| compound | symmetry | case | experiment | functional | remark | result |
|---|---|---|---|---|---|---|
| YLu3O6 | R-3 | - | - | SevenNet-0 (machine-learned potential) | - | formation energy per atom -3.64 eV per atom |
| MnSc4CuSe8 | R3m | - | - | PBEsol | - | calculated VBM–CBM gap 0.00 eV |
| stannite ZnCu2GeSe4 | I-42m | - | - | PET-OMAD-S (machine-learned potential) | - | formation energy per atom -0.34 eV per atom |
| Cu2Ga2Sr3O5Se2 | I4/mmm | uniaxial strain ε = +1% along [100] | - | BEEF-vdW | - | total energy per atom referenced to zero strain 0.324 meV atom⁻¹; applied uniaxial stress (σ > 0 for tension) 0.743 GPa |
| BaSi4O9 | P-6c2 | - | - | G0W0+BSE | - | refractive index at 589 nm including excitonic effects 1.689 |
| Sb2Al3PAs4 | Imm2 | - | - | PBEsol | - | mean atomic volume 26.0 Å3/atom |
| Al4Ag5Mg | P4/mmm | - | - | PBEsol | - | formation energy per atom -0.08 eV per atom |
| CO2 | Pbcn | at p = 6 GPa | - | LDA | - | calculated VBM–CBM gap 6.67 eV |
| Cu2KPSe4 | I222 | - | - | MGGAC | - | calculated VBM–CBM gap 0.75 eV |
| HfZr2S2Se4 | P3m1 | +1.5% (0001) biaxial strain | - | HSE06 | - | calculated E_g (direct) 1.815 eV; optical transition energy (median) 4.691 eV |
| RuF2Cl2 | Cmmm | - | - | MS-PBEl | not the ground state; doubtful: it includes the strain energy of another functional's geometry | formation energy per atom -1.02 eV per atom |
| Zr2K2O5 | C2/m | - | - | LDA | doubtful: it includes the strain energy of another functional's geometry | formation energy per atom -3.04 eV per atom |
| Rh2MnMg | R-3m | - | - | r2SCAN | - | calculated VBM–CBM gap 0.00 eV |
| NiZr8 | I4/mmm | - | - | EAM (force field) | doubtful: it relaxed to a cell whose proportions differ from the given one's by over 8% | Voigt–Reuss–Hill shear modulus 28.70 GPa; isotropic Young's modulus in the Voigt–Reuss–Hill (VRH) scheme 78.94 GPa; elastic stiffness coefficient c11 114.2 GPa; elastic stiffness coefficient c12 100.9 GPa; elastic stiffness coefficient c13 100.8 GPa; elastic stiffness coefficient c33 116.2 GPa |
| Cd2Hg2S3Te | P4mm | - | - | r2SCAN-L | - | density of states within about 0.2 eV of the Fermi energy 0.158 states/eV per atom |
| PN2Br5 | P1 | - | - | r2SCAN+D4 | - | orientationally averaged effective hole mass (harmonic average) 1.769 mₑ |
| PdMn3 | P-4m2 | - | - | MACE-MPA-0 (machine-learned potential) | doubtful | Debye temperature (elastic) 366.6 K |
| Sn3Co8Cr4Si | R-3m | - | - | PBEsol | doubtful: the average over energy may be far from the value at the Fermi level itself, and can even change the other way | spin polarization near the Fermi level 72.35 % |
| NiCoGeSi | Pm | - | - | MACE-MPA-0 (machine-learned potential) | - | mean atomic volume 12.6 Å3/atom |
| AgCaAsS4 | I-4 | - | - | PBEsol | doubtful | orientationally averaged effective hole mass (harmonic average) 5.381 mₑ |
| RhIrBaO6 | P-31m | - | - | r2SCAN | - | magnetic moment 0.02 μB per atom |
| YbLaH2O4 | Pm | -2.4% (100) biaxial strain | - | HSE06 | - | mean atomic volume 11.4 Å3/atom |
| TaZrSrBaO6 | I-4m2 | - | - | HSE06 | - | density of states within about 0.4 eV of the Fermi energy 0.174 states/eV per atom |
| ReVSe4 | Cm | - | - | r2SCAN+D3(BJ) | - | unit-cell edge length a 13.18 angstrom; lattice constant b 3.241 angstrom; unit-cell parameter c 5.810 angstrom; mass density 7.579 g cm⁻³; average nearest-neighbor distance 2.481 angstrom; lattice parameter β (conventional cell) 102.4 degrees |
| PtAl2 | Cmc21 | - | PtAl2 (Fm-3m): volume = 17.20 Å³/atom (diffraction) | PBEsol | - | mean atomic volume 15.6 Å3/atom |
| AlGaNi2CoFeHf2 | Pmm2 | - | - | PBEsol | - | density of states within about 0.2 eV of the Fermi energy 0.689 states/eV per atom; spin polarization near the Fermi level 12.91 %; maximum local spin moment 0.751 μ_B |
| SnZnAg2S3Te | Cm | - | - | HSE06 | - | calculated E_g (direct) 0.961 eV |
| Zr2VAl3 | R-3m | spins alternating (0001) planes | - | r2SCAN+SOC | - | density of states within about 0.4 eV of the Fermi energy 0.482 states/eV per atom; maximum local spin moment 2.100 μ_B; maximum on-site orbital magnetic moment (absolute value) 0.040 μ_B |
| In2AlN2Sb | P3m1 | - | - | r2SCAN | - | mean atomic volume 19.1 Å3/atom |
| GaBr2 | C2/m | at p = 3 GPa | - | rev-vdW-DF2 | - | optical transition energy (median) 5.920 eV |
| Cd3MgTe4 | Pmm2 | - | - | PBEsol | - | mean atomic volume 34.1 Å3/atom |
| Pb2La4O | I4/mmm | uniaxial strain ε = -2.4% along [100] | - | vdW-DF-cx | - | density of states within about 0.2 eV of the Fermi energy 1.163 states/eV per atom |